First-principles data

Compound & Space group & System & measured & Theory & Remark & Result \\
\hline
orthorhombic diarsenic pentoxide (As$_2$O$_5$) & Fdd2, no. 43 & +1.2% biaxial strain parallel to (100) & unstrained As2O5 (phase not stated): density = 4.32 g/cm³ (amorphous powder) & DFT-PBEsol & - & lattice constant a 8.538 Å; lattice constant b 17.96 Å; lattice constant c 5.734 Å; density 3.473 g/cm³; mean distance to the nearest neighbour 1.684 Å; shortest distance from As to its first shell of neighbours 1.624 Å \\
tetragonal Fe$_2$CsSiAs & I4mm, no. 107 & +1% biaxial strain parallel to (001) & - & DFT-PBEsol & - & lattice constant a 3.705 Å; lattice constant c 15.28 Å; density 5.505 g/cm³; mean distance to the nearest neighbour 2.541 Å; shortest distance from Cs to its first shell of neighbours 3.563 Å; longest distance from Cs to its first shell of neighbours 3.705 Å \\
monoclinic In$_2$GeSiO$_7$ & Cm, no. 8 & -3% biaxial strain parallel to (001) & - & MACE-MPA-0 (machine-learned potential) & - & volume 12.6 Å³/atom \\
hexagonal zinc telluride (ZnTe) & P6$_3$/mmc, no. 194 & - & ZnTe (F-43m): density = 5.7 g/cm³ (300 K) & DFT (LDA) & - & density 5.885 g/cm³; mean distance to the nearest neighbour 2.559 Å; lattice constant a 4.432 Å; lattice constant c 6.401 Å; mean distance from the Zn site to its 3 nearest neighbours 2.559 Å \\
orthorhombic NiPdCoFe & Pmmm, no. 47 & - & - & CHGNet 0.3.0 (machine-learned potential) & - & volume 12.3 Å³/atom \\
W2GeSi3 & I41md & +2% uniaxial strain along [001] & - & MACE-MPA-0 (machine-learned potential) & - & volume 14.1 Å³/atom \\
Al4P3Sb & R3m & - & - & PET-OMAD-S (machine-learned potential) & - & volume 22.3 Å³/atom \\
hexagonal VTi$_3$O$_8$ & P6$_3$mc, no. 186 & - & - & CHGNet 0.3.0 (machine-learned potential) & - & volume 11.5 Å³/atom \\
Ti4C3N & Pm-3m & -1.5% uniaxial strain along [001] & - & PET-MAD-S 1.6 (machine-learned potential) & - & volume 10.0 Å³/atom \\
monoclinic GeSi$_2$ & C2/m, no. 12 & +1.2% [100] uniaxial strain & - & Tersoff (force field) & - & lowest optical phonon at the zone centre (negative if imaginary) 152.7 cm⁻¹ \\
rhombohedral Os$_4$GeSi$_3$ & R3, no. 146 & +3% biaxial strain parallel to (11-20) & - & DFT-PBEsol & - & energy relative to the unstrained cell 30.34 meV/atom; mean in-plane stress, positive in tension 11.50 GPa \\
VTaCSi & R3m & +2% uniaxial strain along [0001], other dimensions held & - & PET-MAD-S 1.6 (machine-learned potential) & - & energy relative to the unstrained cell 5.271 meV/atom; uniaxial stress, positive in tension 6.287 GPa \\
rhombohedral cobalt monoaluminide (CoAl) & R-3m, no. 166 & +0.75% [11-20] uniaxial strain & - & DFT-PBE & - & net moment 0.32 μB/atom \\
tetragonal BST 50/50 (BaSrTi$_2$O$_6$) & P4/mmm, no. 123 & -1.5% biaxial strain parallel to (110) & - & MACE-MPA-0+D3(BJ) (machine-learned potential) & - & volume 12.2 Å³/atom \\
tetragonal indium orthoniobate (InNbO$_4$) & P-4m2, no. 115 & - & - & GW (G0W0 from PBE) & - & computed band gap 3.04 eV \\
monoclinic In$_4$PSb$_3$ & Cm, no. 8 & - & - & PET-MAD-S 1.6 (machine-learned potential) & - & volume 32.4 Å³/atom \\
hexagonal InAlO$_3$ & P6$_3$/mmc, no. 194 & cell parameters taken from ScInO$_3$ & - & DFT-PBEsol & - & lowest optical phonon at the zone centre (negative if imaginary) 78.23 cm⁻¹; mean electronic relative permittivity 4.552; long-wavelength refractive index (mean over directions) 2.134 \\
monoclinic Sn$_3$CuAu$_2$ & C2/m, no. 12 & - & - & DFT-PBE & - & energy of formation -0.07 eV/atom \\
Hf$_2$Te$_3$S$_3$ & - & sheet, +1% in-plane biaxial strain & - & DFT-PBE & - & density of states within about 0.2 eV of the Fermi level 0.191 states/eV per atom \\
CoAs & P63mc & - & - & SevenNet-l3i5 (machine-learned potential) & - & energy relative to the Pnma structure 330.0 meV/atom \\
tetragonal Sr$_2$AsF & P4/mmm, no. 123 & -1% biaxial strain parallel to (001) & - & SevenNet-l3i5 (machine-learned potential) & without LO-TO splitting & top optical phonon 229 cm-1 \\
SrTiN2 & P-6m2 & - & SrTiN2 (P4/nmm): band gap = 1.63 eV (polycrystal, optical absorption edge) & DFT-PBEsol & - & computed band gap 0.00 eV \\
GeBi3SbS7 & P3m1 & -3% biaxial strain in the (0001) plane & - & DFT (LDA) & - & volume 22.5 Å³/atom \\
GeZr2O6 & C2 & - & - & DFT-PBE & - & static permittivity 5.6 \\